Simulation summary

Al$_4$PAs$_2$Sb in R3m
functional: GFN1-xTB (tight binding)
volume: 22.4 Å³ per atom

CaOsO3 in I4/mcm
functional: DFT (LDA)
calculated energy band gap: 0.00 eV

NbWO$_4$ in Cmmm, +1% equibiaxial strain in (001)
functional: LAK
calculated energy band gap: 0.00 eV

Zn$_3$SSe$_2$ in I-4m2
functional: Stillinger-Weber (force field)
lowest Γ-point phonon frequency excluding acoustic modes (imaginary reported as negative): 94.75 cm-1

CoWP in Pnma, shear strain of +3% between the [100] and [010] directions
functional: DFT-PBE
remark: doubtful: the average over energy may be far from the value at the Fermi level itself, and can even change the other way
density of states within about 0.4 eV of the Fermi energy: 0.640 states/eV per atom

Ti$_2$Ru$_3$Al$_3$ in P-4m2, -1.6% equibiaxial strain in (100)
functional: PET-OMat-S (machine-learned potential)
elastic strain energy: 2.807 meV per atom
average in-plane stress (σ$_{xx}$ + σ$_{yy}$)/2 (tensile > 0): -2.141 GPa

Al2Ga2P3As in Pm, at 2 GPa
functional: GLLB-SC
CBM effective mass: 0.31 mₑ

Cd$_8$SSe$_7$ in Pm, shear strain of +4.5% between the [100] and [001] directions
functional: Stillinger-Weber (force field)
elastic strain energy: 5.184 meV per atom
shear stress: 1.343 GPa

InScN$_2$ in R3m
functional: DFT-PBE
lowest Γ-point phonon frequency excluding acoustic modes (imaginary reported as negative): 67.60 cm-1

PtCu$_3$Sn$_4$ in P2/m, -1% equibiaxial strain in (010)
functional: vdW-DF-cx
remark: doubtful
density of states within about 0.2 eV of the Fermi energy: 0.352 states/eV per atom

CrFe3O6 in R3, +2% biaxial strain in the (0001) plane
functional: PET-OMat-S (machine-learned potential)
volume: 10.8 Å³ per atom

4H-Ge in P63/mmc
functional: CHGNet 0.3.0 (machine-learned potential)
volume: 23.9 Å³ per atom
observed: Ge (Fd-3m): volume = 22.63 Å³/atom (diffraction)

2H-tantalum disulphide, pressurized to 6 GPa
functional: PBE+SOC
density of states within about 0.2 eV of the Fermi energy: 0.725 states/eV per atom

ScBiFe$_2$O$_6$ in R3, AFM, alternating (0001) planes
functional: DFT (LDA)
volume: 10.9 Å³ per atom

Ta$_{10}$Ge$_3$Si$_3$ in Fmm2, [100] axis strained uniaxially by -1%
functional: DFT-r2SCAN
density of states within about 0.4 eV of the Fermi energy: 0.347 states/eV per atom
elastic strain energy: 1.578 meV per atom
uniaxial tensile stress (negative in compression): -3.095 GPa

Mn$_2$AlSb in P2$_1$
functional: DFT-PBEsol
remark: doubtful: it includes the strain energy of another functional's geometry
heat of formation: -0.02 eV atom⁻¹

Co$_3$Pd$_2$Ge$_2$Si$_3$ in Cmmm
functional: DFT-PBEsol
remark: doubtful
density of states within about 0.2 eV of the Fermi energy: 0.539 states/eV per atom

CoCuAl in P3m1
functional: EAM (force field)
remark: doubtful: it relaxed to a cell whose proportions differ from the given one's by over 8%
volume: 13.1 Å³ per atom

HfSn$_3$S$_8$ in Cmmm, pressurized to 1.5 GPa
functional: DFT-r2SCAN
a-axis lattice constant: 9.285 Å
b-axis lattice constant: 12.81 Å
cell parameter along the c axis: 4.527 Å
ρ: 4.878 g cm⁻³
average distance from each atom to its closest neighbor: 2.535 Å
mean S-site bond distance (CN = 4): 2.737 Å

CuPt-ordered InGaSb$_2$ in R3m
functional: TASK
calculated energy band gap: 0.00 eV
observed: Ga0.5In0.5Sb (alloy, F-43m): band gap = 0.34 eV

IrNiCu2 in P4mm
functional: DFT-PBEsol
lowest Γ-point phonon frequency excluding acoustic modes (imaginary reported as negative): 115.2 cm-1

MnFePtNi$_5$ in Pmmm
functional: DFT (LDA)
remark: doubtful: it includes the strain energy of another functional's geometry
heat of formation: -0.08 eV atom⁻¹

VSn$_2$S$_6$, sheet
functional: DFT-PBEsol
a-axis lattice constant: 3.498 Å
b-axis lattice constant: 18.73 Å
average distance from each atom to its closest neighbor: 2.453 Å
z$_{max}$ − z$_{min}$ of the atomic positions: 3.015 Å
minimum first-shell coordination distance d$_{min}$ of Sn: 2.533 Å
longest Sn–neighbour distance in the first coordination sphere: 2.599 Å

MnFe$_2$Pt$_2$Pd$_7$ in Pmm2
functional: PET-OMat-S (machine-learned potential)
remark: without LO-TO splitting
highest phonon wavenumber at q = 0 (without LO–TO splitting): 207 cm-1